Calculated properties

Crystal; Symmetry; Case; Functional; Remark; Result; experiment
monoclinic CdHg5Te6; C2, monoclinic; -; PBE; -; cell volume per atom 33.2 Å³ per atom; -
cubic Li2AuGa; F-43m, cubic; -; PBEsol; -; cell volume per atom 14.6 Å³ per atom; volume = 14.81 Å³/atom (diffraction)
trigonal GeSi3O8; P3, trigonal; -; PBE; -; hole eff. mass (directional harmonic avg.) 1.858 m_e; -
trigonal WTeMoO9; P-3m1, trigonal; P-3m1-type order, 0% pairs of dissimilar atoms; HSE06; doubtful: it includes the strain energy of another functional's geometry; E − E(P3m1 ordering) -0.641 meV per atom; -
monoclinic Nb3VC2N2; Cm, monoclinic; -; PET-OMat-S (machine-learned potential); -; bulk elastic modulus 295 GPa; -
hexagonal LiC; P63/mmc, hexagonal; -; PBE; -; cell volume per atom 11.8 Å³ per atom; LiC (Immm): volume = 11.99 Å³/atom (diffraction)
monoclinic SnSiGe2; P2, monoclinic; -; LDA; -; "electronic density of states near the Fermi level (within about 0.2 eV) 0.401 states/eV per atom; mean Fermi velocity ⟨vF⟩ 10.46 10⁵ m/s"; -
trigonal CaZn2O3; P3m1, trigonal; -; LDA; -; conduction-band effective mass 0.28 m_e; -
orthorhombic WMoGeSi3; Amm2, orthorhombic; -; MACE-MPA-0 (machine-learned potential); -; cell volume per atom 14.0 Å³ per atom; -
hexagonal LuRu3B2; P6/mmm, hexagonal; -1.5% equibiaxial strain in (0001); r2SCAN; -; perpendicular strain ε⊥ along the (0001) normal 1.022 %; -
trigonal ScTlMo2O8; P-3m1, trigonal; [0001] axis strained uniaxially by +2.4%; PBEsol; -; "energy relative to the unstrained structure 0.628 meV per atom; uniaxial stress σ (positive in tension) 0.697 GPa"; -
cubic GeS; F-43m, cubic; -; PET-MAD-S 1.6 (machine-learned potential); doubtful: it includes the strain energy of another functional's geometry; ΔE relative to the B1 phase 265.5 meV per atom; -
monoclinic SiGe5N8; Pm, monoclinic; -; LDA; -; conduction-band effective mass 0.32 m_e; -
trigonal In4Te2SeS; P3m1, trigonal; -2% equibiaxial strain in (0001); PBE+D3(BJ); -; "lattice parameter a 4.066 Å; c 17.19 Å; density ρ 5.571 g/cm^3; avg. NN distance rNN 2.707 Å; d_min(Se–first shell) 2.669 Å; maximum distance from Se to its first-shell neighbors 2.669 Å"; -
hexagonal Hf2MoNbN4; P-6m2, hexagonal; -; PET-MAD-S 1.6 (machine-learned potential); -; heat of formation -1.36 eV/atom; -
B2 MgAg; Pm-3m; at 4 GPa; vdW-DF-C09; -; cell volume per atom 17.0 Å³ per atom; MgAg (Pm-3m) at ambient pressure: volume = 17.64 Å³/atom (diffraction)
orthorhombic TiMo3N2; Imm2, orthorhombic; -; PET-OMat-S (machine-learned potential); -; heat of formation -0.58 eV/atom; -
rhombohedral Cr4S3Se3; R3, rhombohedral; +1.6% strain along [0001], no Poisson relaxation; SevenNet-l3i5 (machine-learned potential); -; "energy relative to the unstrained structure 1.027 meV per atom; uniaxial stress σ (positive in tension) 1.125 GPa"; -
monoclinic NaH4BO4; P21/c, monoclinic; P = 1 GPa; PBE0@PBE; -; calculated bandgap 7.90 eV; -
rock salt MgS; Fm-3m, cubic; +1% equibiaxial strain in (001); PBEsol; -; cell volume per atom 17.6 Å³ per atom; unstrained MgS (Fm-3m): volume = 17.61 Å³/atom (diffraction)
hexagonal TaNbP2; P-6m2, hexagonal; -; PET-OMat-S (machine-learned potential); doubtful: it relaxed to a cell whose proportions differ from the given one's by over 8%; bulk elastic modulus 177 GPa; -
Ba2PCl; R-3m; +4.5% uniaxial strain along [1-100], other dimensions held; LDA; -; calculated min. direct gap 0.874 eV; -
tetragonal HfZr4O10; I4/m, tetragonal; +0.75% equibiaxial strain in (001); LDA; -; hole eff. mass (directional harmonic avg.) 0.694 m_e; -
BiSbS3; -; 2D sheet; PBEsol; doubtful; ionization potential 6.16 eV; -